We ran GGA-PBE on ordered Cu3Sn0.5Ge0.5 [Pmm2] (+1% strain applied along the [001] axis) (remark: doubtful) and found that its strain energy is 0.355 meV/atom. When Ni2Ag3Cu2Ga [Pmmm] (external pressure of 12 GPa) is calculated with GGA-PBE, the cell length a is 3.735 Å, the lattice parameter b is 3.935 Å, the c-axis lattice parameter is 7.134 Å, the density is 10.10 g/cm³, the avg. NN distance r_NN is 2.561 Å and the d_min(Cu–first shell) is 2.567 Å. We ran SCAN on CeAg2P2 [P4/nmm] and found that its net magnetization is 0.19 μB/atom. We ran GGA-PBE on Ga [Cmcm] (remark: doubtful: it includes the strain energy of another functional's geometry) and found that its total-energy difference E − E_Cmce is 15.41 meV/atom. When ZnSnF6 [Pm] (ε_biax = -3% in the (100) plane) is calculated with r²SCAN+rVV10, the atomic volume is 11.9 Å³ per atom. Measurements on unstrained ZnSnF6 (R-3) find a volume of 13.55 Å³/atom (diffraction). We ran PBE+D3(BJ) on HfO2 [P-3m1] and found that its density is 8.364 g/cm³, its avg. NN distance r_NN is 2.098 Å, its cell length a is 3.227 Å, its c-axis lattice parameter is 4.633 Å and its mean bond length between the O site and its 3 nearest neighbours is 2.098 Å. When HfO2 (tetragonal, P42/nmc) is measured, the density is 10010 kg/m³. We ran SevenNet-l3i5 (machine-learned potential) on tetragonal Ru2Si3 [P-4c2] (+1.5% biaxial strain in the (001) plane) and found that its strain energy is 5.908 meV/atom and its mean in-plane stress σ_∥ (positive = tensile) is 4.550 GPa. We ran MACE-MPA-0 (machine-learned potential) on Ni8CN [P4/mmm] and found that its lowest zone-centre optic mode frequency (negative when imaginary) is 68.89 1/cm. We ran GGA-PBEsol on NaHgAs [P4/nmm] and found that its atomic volume is 23.6 Å³ per atom. When Li7NbO6 [R3] (+3% biaxial strain in the (10-10) plane, other dimensions held) is calculated with GGA-PBEsol, the calculated minimum direct energy gap is 3.923 eV. When YTaO4 [P-4m2] is calculated with rSCAN (remark: doubtful: it includes the strain energy of another functional's geometry), the formation energy is -3.38 eV per atom. Measurements on YTaO4 (M' monoclinic, P2/c) find a formation enthalpy of -2067 kJ/mol (powder, 298 K, oxide melt solution calorimetry with literature oxide enthalpies). When tausonite (SrTiO3) (ε_biax = +2.4% in the (001) plane) is calculated with GGA-PBE, the density is 4.813 g/cm³, the avg. NN distance r_NN is 2.145 Å, the d_min(Ti–first shell) is 1.943 Å, the maximum distance from Ti to its first-shell neighbors is 2.018 Å and the relative change in the (001) interplanar spacing is -1.381 %. Experimentally, unstrained SrTiO3 (Pm-3m) has a density of 5.13 g/cm³ (specific gravity). When Cu2PbSiO6 [R3] (fixed Cu2SnSiO6 cell) is calculated with GGA-PBEsol, the net magnetization is 0.20 μB/atom. When Na2Li2TeSe3 [P3m1] is calculated with MACE-MPA-0+D3(BJ) (machine-learned potential), the lowest zone-centre optic mode frequency (negative when imaginary) is -25.59 1/cm. We ran DFT-LDA on GeSi5N8 [Pm] (+2.4% biaxial strain in the (010) plane, other dimensions held) and found that its calculated bandgap energy is 3.72 eV. When MnV2RuO6 [R3] is calculated with GGA-PBEsol, the formation energy is -1.83 eV per atom. When thortveitite-type Y2Si2O7 (+1% strain applied along the [001] axis) is calculated with GGA-PBE, the atomic volume is 13.4 Å³ per atom. In experiments on unstrained Y2Si2O7 (C2/m), the volume is 12.92 Å³/atom (280 K, diffraction). When BaPbTi2O6 [P4/mmm] (on the lattice of BaPbZr2O6) is calculated with GGA-PBE (remark: doubtful), the conduction-band effective mass is 0.77 m0. When orthorhombic perovskite BaPbO3 is calculated with AM05, the formation energy is -1.74 eV per atom. We ran r²SCAN on Zn2SSe [P3m1] (-3.6% biaxial strain in the (0001) plane) (remark: doubtful) and found that its strain energy is 27.57 meV/atom. When ordered Mg0.25Zn0.75Se [Pmm2] is calculated with PBE+D3(BJ), the orientationally averaged effective hole mass (harmonic average) is 0.297 m0, the Voigt–Reuss–Hill shear modulus is 21.44 GPa, the aggregate Young's modulus Y (VRH) is 56.90 GPa, the Poisson's ratio from the Hill-averaged bulk and shear moduli is 0.327 and the longitudinal sound velocity v_l (polycrystalline) is 4.253 km s⁻¹. We ran r²SCAN on a sheet of WSeTe (under an in-plane biaxial strain of +1.2%) (remark: without LO-TO splitting) and found that its maximum zone-center phonon frequency (no LO-TO splitting) is 278 1/cm. When AlB6N7 [Fmm2] is calculated with r²SCAN+D3(BJ), the calculated minimum direct energy gap is 4.237 eV. We ran GGA-PBEsol on Sc3CoB2C2 [Imm2] and found that its cell length a is 3.478 Å, its lattice parameter b is 4.415 Å, its c-axis lattice parameter is 12.13 Å, its density is 4.268 g/cm³, its avg. NN distance r_NN is 1.911 Å and its d_min(Co–first shell) is 2.057 Å.